Calculated properties

Task: estimate the DFT (PBEsol) result for ilmenite BiNaO3 (at 6 GPa).
Answer: volume 13.6 Å3/atom
When BiNaO3 (R-3) at ambient pressure is measured, the volume is 14.31 Å³/atom (diffraction).

Task: estimate the PET-OMat-S (machine-learned potential) result for tetragonal ZrPbO3 (I4/mcm, No. 140).
Answer: volume 14.4 Å3/atom
Experimentally, ZrPbO3 (Pbam) has a volume of 14.25 Å³/atom (300 K, diffraction).